{"formula": "calcium bismuth oxide (Ca5Bi2O2)", "sg": "P4/mmm", "case": "+2.4% (001) biaxial strain", "xc": "r2SCAN", "volume [Å³/atom]": 25.1}
{"formula": "Rh", "sg": "Fm-3m", "case": "+1% (110) biaxial strain", "xc": "PBEsol", "volume [Å³/atom]": 13.7, "measured": "unstrained Rh (Fm-3m): volume 13.75 Å³/atom (diffraction)"}
{"formula": "Ir3RhAl4 intermetallic", "sg": "P2/m", "xc": "PET-MAD-S 1.6 (machine-learned potential)", "volume [Å³/atom]": 13.8}
{"formula": "magnesium manganese tungsten oxide (Mg2MnWO6)", "sg": "P2_1/c", "case": "spin-polarized, FM", "xc": "PBEsol", "volume [Å³/atom]": 10.4}
{"formula": "InSeCl7", "sg": "P1", "xc": "r2SCAN+D3(BJ)", "volume [Å³/atom]": 28.1}
{"formula": "BaAgPb6 intermetallic", "sg": "P4/mmm", "xc": "r2SCAN", "volume [Å³/atom]": 33.6}
{"formula": "CoPt", "sg": "Pmma", "case": "at 20 GPa", "xc": "EAM (force field)", "volume [Å³/atom]": 11.8, "measured": "CoPt (P4/mmm) at ambient pressure: volume 13.34 Å³/atom (diffraction)"}
{"formula": "rhodium bismuth selenide (RhBiSe)", "sg": "P2_13", "case": "at a pressure of 6 GPa", "xc": "r2SCAN", "volume [Å³/atom]": 20.3}
{"formula": "MgCo4Ga3 intermetallic", "sg": "P4/mmm", "xc": "PBEsol", "volume [Å³/atom]": 11.7}
{"formula": "Mn3Sn2 intermetallic", "sg": "Pnma", "case": "-2.25% (001) biaxial strain", "xc": "HSE06", "remark": "doubtful", "volume [Å³/atom]": 20.1}
{"formula": "CeZnGe", "sg": "P63/mmc", "xc": "HSE06", "remark": "doubtful", "volume [Å³/atom]": 22.6}
{"formula": "iron germanide (Fe3Ge)", "sg": "Pm-3n", "xc": "r2SCAN", "volume [Å³/atom]": 12.4, "measured": "Fe3Ge (P63/mmc): volume 12.21 Å³/atom (diffraction)"}